First-principles data

Calculations on CuNb₃O₈ [P2₁/c] with revPBE+D3 yield an E_form of -2.19 eV per atom.
With PBE0, we obtain for Al₂W₃O₁₂ [Pbcn] an E_form of -2.45 eV per atom.
Measurements on AlAs (F-43m) find a formation enthalpy of -116.3 kJ/mol (298.15 K). Calculations on B3 AlAs with DFT-PBEsol yield an E_form of -0.44 eV per atom.
Calculations on vacancy-ordered double perovskite Cs₂TeBr₆ with vdW-DF-cx yield an E_form of -1.15 eV per atom.
With vdW-DF3-opt2, we obtain for Cs₂PdSe₈ [I4₁/acd] an E_form of -0.48 eV per atom.
In experiments on Sc5Ga3 (P63/mcm), the formation enthalpy is -475 kJ/mol (give or take 0.021, by high-temperature direct synthesis calorimetry). With DFT-PBEsol, we obtain for Sc5Ga3 [P63/mcm] an E_form of -0.55 eV per atom.
As measured, CoCl2 (R-3m) has a formation enthalpy of -313 kJ/mol, or -1.08 eV/atom (298 K, assessed thermochemical data). Calculations on CdCl2-type CoCl₂ with revPBE+D3 (remark: D3 may have made this false) yield an E_form of -0.70 eV per atom.
As measured, GdFe2 (Fd-3m) has a formation enthalpy of -35 kJ/mol (at 298 K, by solution calorimetry). With DFT-r2SCAN, we obtain for cubic Laves phase GdFe₂ an E_form of 0.01 eV per atom.
Experiment gives ThSi (Pnma) a formation enthalpy of -30.6 kcal/mol, or -0.663 eV/atom (298 K). With r2SCAN+rVV10, corrected for spin-orbit coupling, we obtain for ThSi [Pnma] an E_form of -0.74 eV per atom.
In the lab, TiF3 (R-3c) shows a formation enthalpy of -1436.2 kJ/mol, or -3.7213 eV/atom (298 K). Calculations on rhombohedral TiF₃ [R-3c] with vdW-DF3-opt2 yield an E_form of -3.46 eV per atom.
Measurements on BN (F-43m) find a formation enthalpy of -266.9 kJ/mol, or -1.383 eV/atom (powder, 298.15 K, fluorine bomb calorimetry). Calculations on BN [F-43m] with BLYP yield an E_form of -1.09 eV per atom.
Calculations on red bronze KMo₃O₉ with optB88-vdW yield an E_form of -2.24 eV per atom.
Experiment gives TiCo (Pm-3m) a formation enthalpy of -82.6 kJ/mol (298 K, direct synthesis calorimetry). With MACE-MPA-0 (a learned potential that was trained on PBE), at its own relaxed structure and not DFT's, we obtain for B2 TiCo [Pm-3m] an E_form of -0.39 eV per atom.
When NiAl (Pm-3m) is measured, the formation enthalpy is -120 kJ/mol, or -0.623 eV per atom (give or take 0.041, by oxide melt solution calorimetry). Calculations on β-NiAl with revPBE+D3 yield an E_form of -0.71 eV per atom.
When Ge3N4 (phase not stated) is measured, the formation enthalpy is -63 kJ/mol, or -0.0933 eV/atom. With BEEF-vdW, with its ensemble's spread, we obtain for β-Ge3N4 [P63/m] an E_form of 0.05 eV per atom.
Calculations on EuCdGeSe₄ [Ama2] with vdW-DF-cx yield an E_form of -0.87 eV per atom.